DFT results

rev-vdW-DF2 gives Rh3In in #139 an average volume per atom of 15.4 Å³/atom.

PET-OMAD-S (machine-learned potential) predicts that MgSO4 in I41/amd has an average volume per atom of 10.2 Å³/atom. Experiment gives MgSO4 (Pnma) a volume of 11.35 Å³/atom (diffraction).

HSE06 predicts that Hg2TiSe2S2 in #42 has an average volume per atom of 27.7 Å³/atom.

PBEsol gives KCdP in #187 an average volume per atom of 27.5 Å³/atom.

r2SCAN gives RuNi2Cu in #187 (-0.75% axial strain in the [1-100] direction) an average volume per atom of 11.6 Å³/atom.

r2SCAN predicts that SnSi5 in #12 has an average volume per atom of 22.3 Å³/atom.

MS0 gives CsRbAl2S4 in #5 (-3% axial strain in the [010] direction) an average volume per atom of 30.3 Å³/atom.

r²SCAN+D3(BJ)-ATM gives Cs2SrMg2S4 in C2/m an average volume per atom of 29.3 Å³/atom.